DFT results

WMoGe4 in Cmme, (110)-oriented surface, 6.1 Å film by PBEsol -> work function Φ 4.84 eV
zirconium monosulfide, slab cut parallel to the (110) plane, about 8 Å thick, with Te for the outermost S by PBE -> work function Φ 3.87 eV
IrPtSi2, (100) film, about 7 Å thick (on the ordered crystal's own axes) by LDA -> work function Φ 5.14 eV
MoReS4 in Pmmn, 2D sheet, 1 layer by PBE+D3(BJ) -> work function Φ 4.48 eV
TiCuAl3 in P3m1, (11-20)-oriented surface, 4.2 Å film by PBEsol -> work function Φ 4.18 eV
AuNiPdSn in P3m1, (11-20)-oriented surface, 6.0 Å film by WC (remark: doubtful: the cells may differ in a second way, such as a distortion that only some of them made, so their differences needn't come from the stated change) -> work function Φ 4.65 eV
WGeSi in Cmcm, (001)-oriented surface, 4.6 Å film by r²SCAN -> work function Φ 4.70 eV
cupric oxide in P4_2/mmc, (101)-oriented surface, 10.3 Å film by PBEsol+D3(BJ) -> work function Φ 5.15 eV; vs measured: CuO (C2/c): work function 5.34 eV (photoemission)
iron(II) sulfide in P4/nmm, 2D sheet, 5 layers by r2SCAN+rVV10 (remark: doubtful) -> work function Φ 4.94 eV
fcc copper, (111)-oriented surface, 10.5 Å film by LDA -> work function Φ 5.21 eV; vs measured: work function 4.94 eV (fcc, (111) face, photoemission spectral width with He I)
rock salt titanium nitride in Fm-3m, (001)-oriented surface, 18.9 Å film by PBEsol -> work function Φ 2.99 eV; vs measured: TiN (Fm-3m): work function 4.7 eV
ruthenium aluminide, slab cut parallel to the (110) plane, about 12 Å thick, with Ti for the outermost Al by r²SCAN -> work function Φ 4.75 eV